Task: estimate the r2SCAN result for Co1 Cu1 Ni1 Sn2 (P3m1, #156) ((11-20) in-plane biaxial strain of -1%).
Answer: frequency of the lowest Γ-point optical mode (negative values denote imaginary frequencies) 106.9 cm-1

Q: What does PBEsol give for O2 Ru2 S4 Sr1 (C2, #5) ((001) in-plane biaxial strain of +2%)?
A: The volume is 18 Å^3/atom.

Task: estimate the HSE06 result for ordered RbAl0.75Ga0.25Si0.5Ge0.5 (Imm2, #44).
Answer: direction-averaged hole mass m_h (harmonic mean) 0.141 m₀ and mixing enthalpy with respect to P-6m2 Rb2Ga2SiGe and P-6m2 Rb2Al2SiGe 1.892 meV per atom

Task: estimate the PBEsol result for W2Ta2Si7Ge (I4mm).
Answer: DOS within ~0.4 eV of E_F 0.229 states/eV per atom, arithmetic mean of the Voigt and Reuss shear moduli 174.0 GPa, modulus of elasticity (Hill average) 408.0 GPa, elastic constant C11 453.0 GPa, elastic constant C12 39.73 GPa and elastic constant C13 103.0 GPa

Task: estimate the LDA result for P2 Zn1 (Pna2_1, #33).
Answer: m_e* 0.48 m₀

Q: What does r2SCAN give for PtZnAg2 (P-6m2) (on the lattice of PtAuAg2) (remark: doubtful)?
A: The mean carrier speed at the Fermi energy is 8.830 10⁵ m/s.

Q: What does HSE06 give for Y2Sc2CAs2 (I4/mmm) (on the lattice of Y2Sc2CSb2)?
A: The DOS within ~0.2 eV of E_F is 0.791 states/eV per atom.

Q: What does MACE-MPA-0 (machine-learned potential) give for Br5 K2 Sb1 (C2, #5) (remark: without LO-TO splitting)?
A: The ω_max(Γ) is 164 cm-1.

Task: estimate the HSE06 result for antiperovskite Mn3PtN (remark: not the ground state).
Answer: volume 13 Å^3/atom
In the lab, it shows a volume of 12.53 Å³/atom (diffraction).

Q: What does HSE06 give for Ag1 Cu1 Mg1 Se4 Si1 (I-4, #82)?
A: The ΔH_f is -0.7 eV per atom.

Q: What does evGW@r²SCAN give for Cs1 In1 S2 (C2/c, #15)?
A: The calculated E_gap is 4.7 eV.

Task: estimate the r2SCAN result for Al1 La2 O6 Sc1 (P-6m2, #187).
Answer: frequency of the lowest Γ-point optical mode (negative values denote imaginary frequencies) -83.06 cm-1, mean electronic dielectric constant ε_∞ 3.554 and directionally averaged long-wavelength refractive index 1.885